## orthorhombic Sn5Ge4Si in Imm2, no. 44, at 6 GPa
vdW-DF-C09 results
density of states within about 0.2 eV of the Fermi level: 0.061 states/eV per atom

## Be2Hg2STe3 in Pmm2, -3% biaxial strain in the (001) plane
HSE06 results
remark: without LO-TO splitting
highest zone-center phonon frequency: 520 cm⁻¹

## rhombohedral RbAu3Si in R3m, no. 160, +1% biaxial strain in the (11-20) plane
HSE06 results
volume: 24.0 Å³ per atom

## cubic ZrNi4Zn in F-43m, no. 216
HSE06 results
theoretical band gap: 0.00 eV

## monoclinic In3GaAlP5 in Cm, no. 8
DD-RSH-CAM results
theoretical smallest direct gap: 1.982 eV

## monoclinic TaNO in C2/m, no. 12, -4.5% uniaxial strain along [001]
r2SCAN+D3(BJ) results
remark: without LO-TO splitting
highest zone-center phonon frequency: 982 cm⁻¹
experiment: unstrained TaNO (P21/c): highest zone-centre phonon = 835 cm⁻¹ (powder, Raman at ambient conditions)

## rhombohedral Hg4ZnS5 in R3m, no. 160
PBEsol results
bulk modulus: 62 GPa

## orthorhombic Ca3YLu2Rh6 in Cmmm, no. 65
HSE06 results
lowest optical phonon at the zone centre (negative if imaginary): 78.06 cm⁻¹

## cubic AlRuPdIn in F-43m, no. 216
r²SCAN results
volume: 15.3 Å³ per atom

## monoclinic LaZnAl in C2/m, no. 12
MACE-MPA-0 (machine-learned potential) results
volume: 23.7 Å³ per atom

## trigonal GeSn2 in P3m1, no. 156, +4.5% uniaxial strain along [0001]
SevenNet-0 (machine-learned potential) results
volume: 32.7 Å³ per atom

## trigonal Nb4S3Se5 in P3m1, no. 156
rVV10 results
density of states within about 0.4 eV of the Fermi level: 0.748 states/eV per atom